First-principles data

formula & symmetry & case & functional & remark & result & expt. \\
\hline
Cl1 I1 Na1 Rb1(110) surface & No. 99 & 12.9 Å film & HSE06@PBE & - & electron affinity (EA) 1.65 eV & - \\
S4 Se2 Sn3 & No. 2 & atomically thin sheet, 1 layer & MACE-MPA-0+D3(BJ) (machine-learned potential) & - & formation energy from the elements -0.42 eV atom⁻¹ & - \\
hausmannite (Mn3O4) & - & zinc-on-manganese substitution (ZnMn) (site 1 of 2), 16.7% Zn & DFT (PBEsol) & not the ground state & total magnetic moment per cell 20.98 μB; maximum local spin moment 4.229 μB & - \\
Bi2 Br1 La1 O4 & No. 123 & - & DFT (PBE) & - & lattice parameter a 4.008 Å; unit cell dimension c 9.498 Å & - \\
Pt1 Si2 Zr1 & No. 31 & arsenic-on-silicon substitution (AsSi) (next to 4 Pt, 3 Si and 3 Zr), 6.25% As & DFT-LDA & - & electronic density of states near the Fermi level (within about 0.4 eV) 0.359 states/eV per atom & - \\
CeCo2Si2 & I4/mmm & (100) surface, 7.8 Å film & PET-OMat-S (machine-learned potential) & - & surface formation energy 1.65 J m-2 & - \\
Al2 As1 Ga2 Sb3 & No. 8 & - & PW91 & doubtful: the gap is so narrow that the bands may be inverted & m_e* 0.03 mₑ & - \\
Mg1 O2 Zn1(10-10) surface & No. 166 & 4.3 Å film & PBEsol+D3 & - & E_vac − E_VBM 3.86 eV & - \\
zinc blende SiGe(110) surface & - & 15.9 Å film, hydrogen-capped & DFT-LDA & - & calculated bandgap 0.90 eV & Si0.5Ge0.5 (alloy, amorphous): optical gap = 1.43 eV (film, hydrogenated a-Si,Ge:H, about 50 at.% Ge, magnetron sputtered, Tauc plot) \\
α-SnS & Pnma & neutral H interstitial, 32-atom cell, S-rich & PET-OMat-S (machine-learned potential) & doubtful: it includes the strain energy of another functional's geometry & ΔE_f 0.79 eV & - \\
Al1 Ga1 Se3 & No. 8 & - & DFT (PBEsol) & - & formation energy from the elements -0.62 eV atom⁻¹ & - \\
Al1 Ti1 & No. 47 & - & AM05 & doubtful: it includes the strain energy of another functional's geometry & formation energy from the elements -0.20 eV atom⁻¹ & Al1 Ti1 (P4/mmm): formation enthalpy = -0.39 eV/atom \\
Mg1 S5 Zn4(100) surface & No. 44 & 3.8 Å film & HSE06@PBE & - & E_vac − E_VBM 7.06 eV & - \\
K3 O8 Ta1 & No. 121 & sodium-on-potassium substitution (NaK) (8-fold site), 1 in 6 & DFT (PBEsol) & - & lattice parameter a 6.710 Å; unit cell dimension c 7.675 Å; average distance from the impurity site to the 8 nearest atoms 2.691 Å; lattice volume change on a per-atom basis -3.146 % & - \\
Hf1 N2 Nb1 & No. 51 & neutral niobium antisite on the hafnium site (NbHf), 32-atom cell & r²SCAN+SOC & - & electronic density of states near the Fermi level (within about 0.4 eV) 0.366 states/eV per atom & - \\
orthorhombic GeS & - & atomically thin sheet, 1 layer & HSE06@PBE & - & calculated smallest direct gap 2.438 eV & bulk GeS (Pnma): smallest direct gap = 1.6 eV (single crystal, room-temperature absorption) \\
Ni1 Sb1 Se1(001) surface & No. 198 & 12.1 Å film & DFT (PBEsol) & - & surface formation energy 0.64 J m-2 & - \\
Ag1 Li2 Sn1 & No. 216 & gold-on-silver substitution (AuAg), 1 in 8 & DFT (PBE) & - & ΔE_sub -0.63 eV & - \\
tetradymite-type Sb2SeTe2 & - & atomically thin sheet, 1 layer & HSE06 hybrid DFT & - & E_vac − E_VBM 5.10 eV & - \\
B2 C1 Ni2 Y1(100) surface & No. 139 & 7.1 Å film & PET-MAD-S 1.6 (machine-learned potential) & - & surface formation energy 2.29 J m-2 & - \\
Cd3 Hg1 Te6 Zn2 & No. 1 & - & DFT (PBEsol) & - & mean separation ⟨d⟩ between mercury and its 4 closest neighbors 2.816 Å & - \\
Br1 Cl4 Cs2 I1 Ti1(100) surface & No. 107 & 11.1 Å film & DFT (PBE) & - & electron affinity (EA) 4.73 eV & - \\
Cu1 Na1 O2(010) surface & No. 12 & 4.2 Å film & r2SCAN meta-GGA & - & E_vac − E_VBM 4.86 eV & - \\
rhombohedral BaTiO3 & - & iron-on-titanium substitution (FeTi), 1 in 7 & RPBE & doubtful: it includes the strain energy of another functional's geometry & ΔE_sub 6.37 eV & - \\